Calculated properties

## Ni11Ge2Se4 [P4mm]
DFT-LDA results
theoretical energy gap: 0.00 eV

## TiSiC₂ [P6₃mc], fixed HfSiC₂ cell
GW (G₀W₀@PBE) results
theoretical energy gap: 1.65 eV

## CdZnS2 [P3m1], +1.2% biaxial strain in the (10-10) plane
GGA-PBE results
effective mass of electrons: 0.14 m0

## LiAgCl₂ [R3̄m]
PET-MAD-S 1.6 (machine-learned potential) results
lowest zone-center optical phonon frequency (negative if imaginary): 83.90 1/cm

## BiSc₃O₆ [R3̄], 12% unlike-species pairs, R3 ordering
MACE-MPA-0 (machine-learned potential) results
bulk modulus K: 137 GPa

## AuSbS2 [R-3m]
PET-OMAD-S (machine-learned potential) results
formation energy from the elements: -0.06 eV atom⁻¹

## MoNbSSe₃ [P3m1]
PBE+D3(BJ) results
(ρλ)_c: 224.3 10⁻¹⁶ Ω m²

## GaInS₂ [P6₃mc], fixed InGaSe₂ cell
PET-OMat-S+D3(BJ) (machine-learned potential) results
remark: without LO-TO splitting
highest-frequency Γ mode without LO–TO splitting: 286 1/cm

## WZ indium phosphide
PBEsol+D3(BJ) results
mean atomic volume: 25.1 Å³ per atom
experiment: InP (F-43m): volume = 25.03 Å³/atom (diffraction)

## AgSn [Pm-3m]
GGA-PBE results
crystal density: 8.317 g/cc
average nearest-neighbor distance: 3.086 Å
lattice parameter a: 3.563 Å
mean bond length between the Sn site and its 8 nearest neighbours: 3.086 Å

## CuAu-I ordered InGaAs₂ [P4̄m2], under biaxial strain of -1% in the (001) plane
PET-OMat-S (machine-learned potential) results
lowest zone-center optical phonon frequency (negative if imaginary): 51.34 1/cm

## Sc2InAl3N6 [C2/m]
PET-OMat-S (machine-learned potential) results
bulk modulus K: 136 GPa